DFT results

the SrCaPBr (110) surface [P4/mmm, #123] (9.2 Å thick layer) was studied in DFT (PBE), where its electron affinity (EA) equals 2.5 eV.

Within r2SCAN meta-GGA, the cubic gallium phosphide (110) surface (13.6 Å thick layer) is found to have an electron affinity (EA) of 4.3 eV. Experimentally, the (110) surface of GaP (F-43m) has an electron affinity of 3.74 eV ((110) face, photoemission ionisation energy less the band gap).

Within DFT (PBEsol), the lithium nitride hydride (110) surface [I41/a, #88] (6.8 Å thick layer) is found to have an electron affinity (EA) of 1.6 eV.

Within DFT (PBEsol), the Sr2TiSnO6 (100) surface [I4/m, #87] (11.2 Å thick layer) is found to have an electron affinity (EA) of 3.6 eV.

Within HSE06 hybrid DFT, the (11-20) surface of Al2AsSb [R3m] (12.7 Å film) is found to have an electron affinity (EA) of 4.0 eV.

Within rVV10, the wurtzite cadmium selenide (10-10) surface [P63mc, #186] (3.7 Å thick layer) is found to have an electron affinity (EA) of 3.9 eV. In experiments on CdSe (wurtzite, P63mc), the electron affinity is 4.95 eV (300 K).

Within DFT (PBEsol), a film, in (101) orientation, of lithium magnesium nitride (thickness ≈ 12 Å, K substituted for the outermost Li) is found to have an electron affinity (EA) of 1.4 eV.

An atomically thin sheet of gamma-gallium selenide (3 layers thick) was studied in rVV10, where its electron affinity (EA) equals 4.6 eV. When GaSe (phase not stated) is measured, the electron affinity is 3.35 eV.

the B-tantalum pentoxide (001) surface (5.4 Å thick layer) was studied in HSEsol, where its electron affinity (EA) equals 4.5 eV. When Ta2O5 (phase not stated) is measured, the electron affinity is 3.3 eV.

the ZnSiPAs (11-20) surface [R3m, #160] (7.8 Å thick layer) was studied in PBE+D3, where its electron affinity (EA) equals 4.9 eV.

An atomically thin sheet of SnSSe [Cm, #8] (2 layers thick) was studied in PBE+D3(BJ) (remark: doubtful), where its electron affinity (EA) equals 5.3 eV.

Within DFT (PBEsol), the β-silicon nitride (0001) surface (4.4 Å thick layer) is found to have an electron affinity (EA) of 4.6 eV. In experiments on Si3N4 (amorphous), the electron affinity is 2.1 eV.

Within DFT (PBE), the Cd5STe4 (11-20) surface [R3m, #160] (6.9 Å thick layer) is found to have an electron affinity (EA) of 3.9 eV.

A sheet of SnPtS4 [C2/m] (2 layers) was studied in HSE06@PBE, where its electron affinity (EA) equals 4.8 eV.

Within DFT-LDA, an atomically thin sheet of 1T-platinum diselenide (thickness 1 layer) is found to have an electron affinity (EA) of 4.6 eV.

Within rev-vdW-DF2, an atomically thin sheet of NbS2Cl2 [C2/m, #12] (thickness 1 layer) is found to have an electron affinity (EA) of 4.2 eV.

Within DFT (PBEsol), the Ga_Bi defect (site 2 of 4) in a sheet of Bi4SSe5 (1 in every 8 substituted) is found to have an electron affinity (EA) of 4.9 eV.

the zircon-type yttrium orthovanadate (100) surface (3.6 Å thick layer) was studied in PBE+U, where its electron affinity (EA) equals 3.4 eV.

Within PBE+D3(BJ), an atomically thin sheet of BiSbSTe2 [R3m, #160] (2 layers thick) (remark: doubtful) is found to have an electron affinity (EA) of 5.4 eV.

The (010) surface of Al2Se3 [Cc] (13.4 Å film) was studied in SCAN, where its electron affinity (EA) equals 3.9 eV.

the BAlN2 (100) surface [Pmn21, #31] (12.7 Å thick layer) was studied in PBE0@PBE, where its electron affinity (EA) equals 1.6 eV.

Within r2SCAN+D3(BJ)-ATM, the ZrHf3O8 (100) surface [Cmmm, #65] (10.3 Å thick layer) is found to have an electron affinity (EA) of 4.1 eV.

Within rSCAN, the CsRbCu2O4 (010) surface [Amm2, #38] (12.7 Å thick layer) is found to have an electron affinity (EA) of 3.2 eV.

Within WC, a sheet of CdMnBr2Cl2 is found to have an electron affinity (EA) of 4.1 eV.